spinel HgAl2S4 by DFT-PBE => lowest optical phonon at the zone centre (negative if imaginary) 64.85 cm⁻¹, birefringence (extraordinary less ordinary index) 0.000
ordered Cd0.75Zn0.25Se in Pm, under uniaxial strain of +2.4% in the [100] direction by PET-OMAD-S (machine-learned potential) => energy relative to the unstrained cell 3.314 meV/atom, uniaxial stress, positive in tension 1.670 GPa
mercury(II) sulfide (HgS) in F-43m, at the lattice parameters of HgSe by DFT-r2SCAN (remark: doubtful; without LO-TO splitting) => highest zone-center phonon frequency 100 cm⁻¹ [observed: HgS (F-43m): highest zone-centre phonon 177 cm⁻¹ (film, optical spectra)]
InGaSe2 in P-3m1 by PET-OMAD-S+D3(BJ) (machine-learned potential) => bulk modulus 36 GPa
FePtPdNi in Pmmm, +1.5% biaxial strain in the (010) plane by WC => net magnetic moment 1.16 μB per atom
Co10 Ni1 Pd5 in Pm, under uniaxial strain of -1% in the [001] direction by DFT-PBEsol => volume 11.8 Å³ per atom
Be1 Cd2 Se4 Zn1 in Pm, (100) plane strained biaxially by +0.75% by PBE0@PBE => calculated band gap 2.53 eV
brezinaite (Cr3S4) in C2/m by DFT-PBE (remark: not the ground state) => density 3.997 g/cm³, mean distance to the nearest neighbour 2.397 Å, lattice constant a 12.63 Å, lattice constant b 3.460 Å, lattice constant c 6.068 Å, β of the conventional cell 117.1 ° [observed: density 4.12 g/cm³ (brezinaite, calculated from X-ray cell), b = 3.428 Å (powder, X-ray diffraction, on the paper's own axes)]
In2AlAs3 in P3m1 by DFT-PBE => lattice constant a 4.259 Å, lattice constant c 10.45 Å, density 4.870 g/cm³, mean distance to the nearest neighbour 2.571 Å
Bi4 La1 Pt4 Y3 in Cm, (001) plane strained biaxially by -1.2% by DFT-PBEsol => energy relative to the unstrained cell 3.793 meV/atom, mean in-plane stress, positive in tension -2.046 GPa
Al1 Hf1 in P4/mmm, at the lattice parameters of TiAl by DFT-PBEsol => bulk modulus 198 GPa
Fe2 Ni1 Pt1 in Pmmm by DFT-PBEsol => formation energy -0.12 eV per atom
Fe1 Ni2 Pt1 in P-6m2, under uniaxial strain of +1.2% in the [1-100] direction by DFT-PBE => net magnetic moment 1.07 μB per atom
GaYN2 in P3m1 by HSE06@PBE => calculated smallest direct gap 2.058 eV
Li2TaNbO6 in R3, -1.6% uniaxial strain along [0001] by DFT-PBE (remark: doubtful) => mean electron effective mass 1.44 electron masses
Fe1 O6 Ru1 V1 in P42nm by PBE+U => formation energy -1.84 eV per atom
ordered GeS0.25Se0.25Te0.5, 2D slab, under an in-plane biaxial strain of +3% by HSE06@PBE => ionization potential 4.75 eV
C1 Hg3 Sc1 in Pm-3m by PET-OMat-S (machine-learned potential) => lowest optical phonon at the zone centre (negative if imaginary) -72.80 cm⁻¹
Au1 In1 in Cmmm, at 1.5 GPa by DFT-PBE => volume 20.9 Å³ per atom
Mo1 N2 Zr1 in P-3m1 by r²SCAN+rVV10 => density of states within about 0.2 eV of the Fermi level 0.302 states/eV per atom, mean Fermi velocity 3.679 10⁵ m/s
Ag1 Al2 Cu1 in P-6m2, (10-10) plane strained biaxially by +3% by BLYP => density of states within about 0.2 eV of the Fermi level 0.267 states/eV per atom, mean Fermi velocity 8.711 10⁵ m/s
ZnAl2O4 in Fd-3m, on the lattice of ZnGa2O4 by DFT-PBEsol => lowest optical phonon at the zone centre (negative if imaginary) 171.9 cm⁻¹, mean electronic relative permittivity 3.612, long-wavelength refractive index (mean over directions) 1.900, birefringence (extraordinary less ordinary index) 0.000 [observed: unstrained ZnAl2O4 (gahnite (spinel), Fd-3m): refractive index 1.805 (at 589 nm, natural mineral)]
Ge2 In2 S1 Te4 in Cm by r²SCAN+rVV10 (remark: doubtful: the gap is so narrow that the bands may be crossed or inverted) => calculated band gap 0.11 eV
barium metatitanate (BaTiO3) in Amm2, (010) plane strained biaxially by -3% by MACE-MPA-0 (machine-learned potential) => energy relative to the unstrained cell 24.31 meV/atom, mean in-plane stress, positive in tension -10.40 GPa